DFT results

triclinic Ba1 Rh5 V3 in P-1, No. 2
functional: r²SCAN
V/N: 17.8 Å^3/atom

trigonal Ga1 Sb1 Se2 Zn2 in P-3m1, No. 164
functional: r2SCAN+D4
V/N: 25.2 Å^3/atom

HP3-SiS2, no spin
functional: r2SCAN+rVV10
V/N: 21.7 Å^3/atom
experimental value: SiS2 (I-42d): volume = 21.34 Å³/atom (diffraction)

triclinic O5 P1 V1 in P-1, No. 2
functional: r²SCAN
V/N: 12.6 Å^3/atom
experimental value: O5 P1 V1 (Pnma): volume = 11.87 Å³/atom (diffraction)